compound & space group & system & method & remark & result & measured \\
\hline
InZn$_{2}$Ti$_{3}$ & P4/mmm, no. 123 & - & r2SCAN & - & crystal density 6.549 g/cm³; mean nearest-neighbour (NN) spacing 2.767 angstrom; lattice constant a 2.879 angstrom; c-axis length 11.90 angstrom; mean bond length between the In site and its 12 nearest neighbours 2.983 angstrom & - \\
Mg$_{2}$Si & P4/nmm, no. 129 & - & r2SCAN & - & E$_{f}$ -0.1 eV per atom & Mg2Si (Fm-3m): formation enthalpy = -67 kJ/mol, or -0.23 eV/atom \\
Rh$_{2}$Re & Cmcm, no. 63 & under biaxial strain of +2% in the (010) plane & r2SCAN & - & volume per atom 14 Å^3/atom & - \\
MgTe & R$\bar{3}$m, no. 166 & uniaxial strain ∥ [11$\bar{2}$0]: +2% & PET-OMat-S+D3(BJ) (machine-learned potential) & without LO-TO splitting & maximum zone-center phonon frequency (no LO-TO splitting) 259 1/cm & - \\
Heusler TiCo2Al & Fm-3m & +3.6% biaxial strain in the (001) plane & PBEsol & - & volume per atom 12 Å^3/atom & - \\
ZnAg$_{2}$SiSSe$_{3}$ & Cm, no. 8 & under biaxial strain of -0.8% in the (100) plane & r2SCAN & without LO-TO splitting & maximum zone-center phonon frequency (no LO-TO splitting) 472 1/cm & - \\
Sr2PdPtAs2 & Pc & - & SOGGA & - & calculated E$_{g}$ 0.0 eV & - \\
CoLaH$_{6}$ & R$\bar{3}$m, no. 166 & under biaxial strain of -0.5% in the (0001) plane & PBE0 & - & calculated E$_{g}$ 3.8 eV & - \\